Computed values

formula, space group, case, theory, remark, result, measured
Cu₄BaSe₃, Cmcm, -, r2SCANh, -, magnetization M 0.00 μB/atom, -
AlMnZr(110) surface, Cmcm, -, r2SCAN, -, work function φ 3.78 eV, -
Ti₂FeMnAcSr₃O₁₂, I4₁/amd, -, HSE06, -, calculated minimum direct band gap 3.24 eV, -
Os₄Ru₄WTi₄Sc₃, Fm3̄m, -, r2SCAN, -, calculated band gap E_g 0.00 eV, -
BaTaF7, Pa-3, -, r2SCAN+rVV10, -, formation energy -3.91 eV atom⁻¹, -
CaSiN2, Pbca, -, r2SCAN, -, density ρ 3.33 g/cm^3; cohesion energy 5.51 eV atom⁻¹, -
Ti3VC4, Pm-3m, -, r2SCAN, -, mean atomic volume 9.8 Å³ per atom, -
Ba10CuB5N12, P42/mnm, -, r2SCAN, -, formation energy -1.07 eV atom⁻¹, -
HgRb₂H₄(001) surface, Pnma, -, r2SCAN, -, surface energy per unit area 0.19 J m⁻², -
Bi₃SrBaK₃S₈, R3̄m, -, r2SCAN+rVV10, -, bulk modulus B_0 47 GPa, -
IrAs₂, Fdd2, -, r2SCAN, -, formation energy -0.54 eV atom⁻¹, -
InCdAsS, R3m, -, r2SCAN+rVV10, -, mean atomic volume 26.7 Å³ per atom, -
Ca₄Al₆O₁₄(011̄2) surface, R3m, -, r2SCAN, -, surface energy per unit area 1.41 J m⁻², -
TlLaCu6Al8O24, Pm-3, -, r2SCAN, -, density ρ 6.01 g/cm^3; decomposition energy (negative if stable) 27 meV atom⁻¹; cohesion energy 5.32 eV atom⁻¹, -
Al₂AsP, P4̄m2, -, r2SCAN, -, formation energy -0.68 eV atom⁻¹, -
SiAsH, P3m1, neutral Si monovacancy (V_Si), r2SCAN, -, vacancy-induced change in total magnetic moment 0.00 μ_B, -
Ho3As5O12, R3, (10-11) surface, r2SCAN, perhaps lowered by a distortion, surface energy per unit area 0.80 J m⁻², -
Tl₂Nb₄C₃, P3̄m1, -, r2SCAN+rVV10, -, formation energy -0.46 eV atom⁻¹, -
CuTe, P4/nmm, -, r2SCAN+rVV10, -, mean atomic volume 22.7 Å³ per atom, CuTe (Pmmn): volume 22.45 Å³/atom (diffraction)
Al₅InZn₃Se₁₂, C2, -, r2SCAN+rVV10, -, mean atomic volume 24.3 Å³ per atom, -
CdNaKTe₂, Cmc2₁, H interstitial (Hᵢ), r2SCAN+rVV10, -, single-atom hydrogen binding energy in the host -1.80 eV; relaxation volume of one H interstitial 2.3 Å3; net spin moment change of the simulation cell after inserting one hydrogen atom 1 μ_B, -
CoFe₄As₄, Cm, -, r2SCAN, -, largest site-resolved magnetic moment 2.99 μ_B; μ_0M_s 0.92 T; magnitude of the spin polarization at the Fermi level 14 %; energy advantage of parallel spin alignment over the best alternative arrangement 10.9 meV per magnetic atom, -
SrCs₂O₂, R3̄m, -, r2SCAN, -, density ρ 4.91 g/cm^3; decomposition energy (negative if stable) 51 meV atom⁻¹; cohesion energy 3.58 eV atom⁻¹, -
ZrHf₂LuN₅, Cmc2₁, -, DD-r2SCANH with spin-orbit coupling, -, energy by which the lowest direct gap exceeds the band gap with the DD-r2SCANH functional 0.30 eV, -
Au₂Cd₂HgMg₂I₁₂, P2₁/m, -, r2SCAN, -, mean atomic volume 38.4 Å³ per atom, -
PbZr2O6, Pc, -, r2SCAN, -, magnetization M 0.00 μB/atom, -
Nb₆Ra₄O₁₃, I4/mmm, -, PBEsol, -, magnetization M 0.00 μB/atom, -
Ga₂ZnSe₂S₂, C2, -, r2SCAN+rVV10, -, magnetization M 0.00 μB/atom, -
SnScS₂Br, Pnma, -, "the study of doping limits (r2SCAN+rVV10, against HSE06's band edges)", -, p-type Fermi level limit above E_v 0.94 eV; n-type doping limit below the CBM 0.96 eV; doping limit (lesser of n-type and p-type) 0.94 eV, -
Mo3Re2C, P4132, -, PBEsol, -, formation energy -0.02 eV atom⁻¹, -
Hf₉N₈Te₈, Pm, -, r2SCAN, -, mean atomic volume 23.3 Å³ per atom, -
Ga₈Hg₁₄CuAg₈GdS₃₂, P1, -, r2SCAN, -, calculated band gap E_g 0.46 eV, -